First-principles data

Task: estimate the evGW0@PBEsol result for Ge2SnSiO8 in Pmmm ([001] axis strained uniaxially by -1%).
Answer: computed lowest direct band-gap energy E_dir 4.194 eV

Q: What does GLLB-SC give for orthorhombic AgAlO2?
A: The computed lowest direct band-gap energy E_dir is 2.594 eV.

Task: estimate the M06 result for CTe2 in P42/mnm.
Answer: computed lowest direct band-gap energy E_dir 2.835 eV

Experiment gives unstrained SiO2 (P42/mnm) an optical gap of 8.75 eV (single crystal, 290 K, optical absorption threshold).
Q: What does HSE give for beta-tridymite SiO2 in P63/mmc (+1.2% shear strain between [1-100] and [0001])?
A: The computed lowest direct band-gap energy E_dir is 7.185 eV, the E_strained − E_unstrained is 0.375 meV per atom and the shear component of the stress tensor is 0.592 GPa.

Q: What does AK13 give for Mg4ZnS5 in R3m (ε = +1.5% along [11-20], all other strain components zero)?
A: The computed lowest direct band-gap energy E_dir is 4.052 eV.

Experiment gives Ga2Te5 (I4/m) a smallest direct gap of 1.36 eV (film, optical absorption corrected for scattering).
Task: estimate the HSE result for Ga2Te5 in I4/m (strained +2.25% in shear between [001] and [100]).
Answer: computed lowest direct band-gap energy E_dir 1.686 eV, E_strained − E_unstrained -0.096 meV per atom and shear component of the stress tensor 0.322 GPa

Q: What does r2SCAN+D3(BJ) give for SiHF3 in P63 (at 2 GPa)?
A: The computed lowest direct band-gap energy E_dir is 9.468 eV.

Task: estimate the HSE06+D3(BJ) result for CH8N4O4S in P-1 (at 0.5 GPa).
Answer: computed lowest direct band-gap energy E_dir 7.085 eV

Q: What does r²SCAN give for HgZn4SeTe4 in Cm (at 4.5 GPa)?
A: The computed lowest direct band-gap energy E_dir is 1.184 eV.

Task: estimate the r2SCAN+rVV10 result for In2C3N6 in C2/m.
Answer: computed lowest direct band-gap energy E_dir 2.071 eV

Task: estimate the DFT-LDA result for C2HCl5 in Pnma (under 1.5 GPa pressure).
Answer: computed lowest direct band-gap energy E_dir 4.285 eV

Task: estimate the LAK result for BaSrGeS4 in P21/m ([100] axis strained uniaxially by -0.8%).
Answer: computed lowest direct band-gap energy E_dir 3.368 eV

Q: What does HSE give for Nb2Co2GaSb in I-42d?
A: The computed lowest direct band-gap energy E_dir is 1.261 eV.

Task: estimate the r2SCAN+D3(BJ) result for C6H22Br4N2Sn in P-1 (in the unit cell of C6H22Cl4N2Sn).
Answer: computed lowest direct band-gap energy E_dir 4.536 eV

Q: What does r²SCAN give for MgPb3Sn2Se6 in P3m1?
A: The computed lowest direct band-gap energy E_dir is 0.304 eV.

Task: estimate the HSE result for BaSrTi2Sn4O12 in I4mm (under biaxial strain of +1% in the (001) plane).
Answer: computed lowest direct band-gap energy E_dir 3.131 eV

Q: What does mTASK give for Pb5Sn2S7 in C2/m (under 2 GPa pressure)?
A: The computed lowest direct band-gap energy E_dir is 0.861 eV.

Experiment gives LuVO4 (I41/amd) a band gap of 3.76 eV (optical absorption).
Q: What does HSE give for zircon-type LuVO4?
A: The computed lowest direct band-gap energy E_dir is 4.445 eV.

Task: estimate the rev-vdW-DF2 result for YInN2 in C2/m.
Answer: computed lowest direct band-gap energy E_dir 1.345 eV

Q: What does GGA-PBEsol give for Ga6PAs5 in Cm?
A: The computed lowest direct band-gap energy E_dir is 0.637 eV.

Q: What does evGW@r2SCAN give for CdHgZn2S4 in Pm (in the unit cell of CdHgZn2Se4)?
A: The computed lowest direct band-gap energy E_dir is 1.809 eV.

Task: estimate the DD-r2SCANH result for RbLi3Ta4O12 in Im-3.
Answer: computed lowest direct band-gap energy E_dir 4.881 eV

Task: estimate the GGA-PBEsol result for Ca3Ga2O6 in I4/mmm (ε = +2% along [100], all other strain components zero).
Answer: computed lowest direct band-gap energy E_dir 2.323 eV

Q: What does rVV10 give for C12H7NO3 in P-1 (under 3 GPa pressure)?
A: The computed lowest direct band-gap energy E_dir is 1.637 eV.